Calculated properties

We ran the study of adsorption in HSE06 (starting from r²SCAN's structures) on the (111) face of monoclinic W2N3 [No. 8] and found that its adsorption energy of O by HSE06 is -1.055 eV.
When the Na_i defect in monoclinic Ca6Si2O [No. 14] is calculated with a hydrogen-like model (on r²SCAN's band mass) (remark: a hydrogen-like estimate), the defect's donor level, below the conduction-band bottom is 0.01 eV and the defect's deepest level, from the nearer band edge is 0.01 eV.
We ran r2SCAN on tetragonal Fe2Ni5Ga [No. 123] and found that its formation energy is -0.17 eV per atom.
When triclinic Ni6O7 [No. 2] is calculated with r2SCAN, the bulk modulus is 182 GPa.
When the (001) face of tetragonal Ti2Cu [No. 139] (sites: 1) is calculated with RPA, on RPBE's structures, the adsorption energy of H in the RPA is -0.83 eV.
We ran r2SCAN on orthorhombic LiPd2Ag3 [No. 65] and found that its bulk modulus is 107 GPa.
We ran r2SCAN on hexagonal ZrRhGa [No. 189] and found that its magnetic moment is 0.00 μB per atom.
When ZrTc2 [P63/mmc] is calculated with r2SCAN, the bulk modulus is 228 GPa.
When the (10-11) surface of UFeGa [P-62m] is calculated with r2SCAN, the surface energy is 1.59 J/m².
We ran r2SCAN on tetragonal Th2Au2In [No. 127] and found that its volume is 25.7 Å³ per atom.
We ran r2SCAN on orthorhombic Y6MgFe2 [No. 71] and found that its bulk modulus is 47 GPa.
We ran HSE06+D3 on orthorhombic CuScSnS3 [No. 36] and found that its volume is 18.8 Å³ per atom.
We ran r2SCAN on the V_N^{0} defect in orthorhombic Zr3WN6 [No. 45] (nitrogen chemical potential at its upper limit) and found that its formation energy is 2.90 eV.
We ran r2SCAN on the (110) face of tetragonal ScZrN2 [No. 123] (remark: on (110), O next to Zr, H to N and Zr) and found that its barrier to splitting adsorbed H2O in r2SCAN is 0.12 eV and its transition-state energy for splitting H2O in r2SCAN is -0.517 eV.
We ran r²SCAN+rVV10 on monoclinic La2IrGa [No. 11] and found that its volume is 25.8 Å³ per atom.
When monoclinic Ga3SiCN3 [No. 6] is calculated with r2SCAN, the density-of-states mass of the electrons is 0.26 mₑ, the density-of-states mass of the holes is 1.15 mₑ, the electrons' least distance to the next band, among the states near their edge is 1.66 eV, the electron mass in the lightest direction is 0.23 mₑ, the electron mass in the heaviest direction is 0.28 mₑ and the distance from the electrons' edge to the other spin's is 0.00 eV.
We ran HSE06 on cinnabar HgTe and found that its computed least direct gap is 1.19 eV. In the lab, HgTe (F-43m) shows a band gap of 0 eV (a semimetal, at an unstated temperature).
We ran r2SCAN on the (0001) face of rhombohedral RbTaO3 [No. 148] and found that its ionization energy is 3.90 eV.
When orthorhombic Ca3Bi4 [No. 63] is calculated with r²SCAN+rVV10, the shear modulus is 14 GPa and the Young's modulus is 39 GPa.
We ran r2SCAN on the (001) face of monoclinic Mg3WO6 [No. 14] and found that its surface energy is 1.31 J/m².
We ran r2SCAN on the (201) face of monoclinic Zn17CrW18N36 [No. 12] (remark: perhaps lowered by a distortion) and found that its surface energy is 2.14 J/m².
When the (110) face of orthorhombic Bi2Fe4O9 [No. 55] (on: cation) is calculated with r²SCAN+U, the adsorption energy of NH3 on a metal or metalloid ion is -1.52 eV.
We ran r2SCAN on triclinic SmCuW2O8 [No. 2] and found that its density is 7.58 g/cm³ and its energy above competing phases is 20 meV/atom.
When orthorhombic VSbO5 [No. 62] is calculated with r²SCAN+U, the bulk modulus is 117 GPa.